Simulation summary

Task: estimate the DFT (PBE) result for Li6PBi (space group P-6m2, no. 187) ((0001) plane strained biaxially by +1.5%, remaining dimensions unchanged).
Answer: mean distance to the nearest neighbour 2.581 Å, shortest distance from P to its first shell of neighbours 2.567 Å and longest distance from P to its first shell of neighbours 2.937 Å

Task: estimate the MEAM (force field) result for PtFe (space group R-3m, no. 166) (+4.5% shear, axes [0001] and [1-100]).
Answer: energy relative to the unstrained cell 4.921 meV/atom and shear stress 2.511 GPa

Task: estimate the DFT (PBE) result for PdNiSi2 (space group P2_1/m, no. 11).
Answer: volume 13.7 Å³/atom

Task: estimate the PBE+D3(BJ) result for CaZn2 (space group P6/mmm, no. 191) ((0001) in-plane biaxial strain of -1%).
Answer: computed band gap 0.00 eV

Q: What does DFT (PBE) give for ordered Mg0.375Zn0.625Te (space group Pm, no. 6)?
A: The mean distance from the Te site to its 4 nearest neighbours is 2.736 Å.

Q: What does DFT (PBEsol) give for a free-standing 2D crystal of GeSb2Te4?
A: The mean in-plane Young's modulus of the sheet is 86.83 N/m.

Q: What does rev-vdW-DF2 give for Sn2NF (space group Pmn2_1, no. 31) (-1% uniaxial deformation along [100])?
A: The energy relative to the unstrained cell is 0.537 meV/atom and the uniaxial stress, positive in tension is -0.739 GPa.

Task: estimate the DFT (PBEsol) result for NaAlTe2 (space group I4/mcm, no. 140).
Answer: computed smallest direct gap 1.243 eV

Q: What does CHGNet 0.3.0 (machine-learned potential) give for Ca3WO6 (space group R-3, no. 148) ((0001) in-plane biaxial strain of -2%)?
A: The energy relative to the unstrained cell is 4.454 meV/atom and the mean in-plane stress, positive in tension is -2.491 GPa.

Q: What does GFN1-xTB (tight binding) give for InGa2P3 (space group C222)?
A: The volume is 23.4 Å³/atom.

Task: estimate the DFT (PBE) result for CrMoN2 (space group P-3m1, no. 164) (remark: doubtful).
Answer: density of states within about 0.2 eV of the Fermi level 0.681 states/eV per atom and mean Fermi velocity 4.368 10⁵ m/s

In the lab, unstrained Bi2Se3O10 (C2/c) shows a volume of 14.59 Å³/atom (173 K, diffraction).
Q: What does PET-MAD-S 1.6 (machine-learned potential) give for Bi2Se3O10 (space group C2/c, no. 15) ((001) in-plane biaxial strain of -1.2%)?
A: The volume is 14.7 Å³/atom.

Q: What does DFT (PBEsol) give for SrCaHfRuO6 (space group I-4, no. 82)?
A: The net magnetic moment is 0.20 μB/atom.

As measured, InSb (ZnS type, F-43m) at ambient pressure has a band gap of 0.17 eV (298 K).
Task: estimate the B3LYP result for zinc-blende InSb (at a pressure of 8 GPa).
Answer: computed smallest direct gap 1.287 eV

Q: What does HSE06 hybrid DFT give for a free-standing 2D crystal of TlBr?
A: The ionization energy is 5.97 eV.

Task: estimate the DFT (PBEsol) result for AuCu3Sn4 (space group C2/m, no. 12).
Answer: formation energy -0.11 eV/atom